First-principles data

At the SevenNet-l3i5 (machine-learned potential) level, hexagonal lithium peroxide shows a volume of 8.4 Å³/atom. When it is measured, the volume is 8.37 Å³/atom (diffraction).
According to rev-vdW-DF2, Ag$_{2}$CaGa$_{2}$Sr (P$\bar{3}$m1, no. 164) has a volume of 24.0 Å³/atom.
According to PET-MAD-S 1.6 (machine-learned potential), NbSbSi (P4/nmm, no. 129) has a volume of 18.3 Å³/atom.
At the HSEsol level, GeLa$_{2}$Rh$_{3}$ (R$\bar{3}$m, no. 166) ((0001) biaxial strain, ε = -3%) shows a volume of 17.6 Å³/atom.
According to GGA-PBEsol, zinc-blende CdSe (F-43m) has a volume of 28.2 Å³/atom. When CdSe (P63mc) is measured, the volume is 28.05 Å³/atom (diffraction).
At the r²SCAN level, ordered Ge$_{0.75}$Si$_{0.25}$ (P$\bar{6}$m2, no. 187) shows a volume of 22.0 Å³/atom.
At the LDA level, Cu6InSn (P-6m2) shows a volume of 13.3 Å³/atom.
At the r²SCAN level, ordered GaAs$_{0.8}$Sb$_{0.2}$ (I$\bar{4}$m2, no. 119) shows a volume of 23.9 Å³/atom.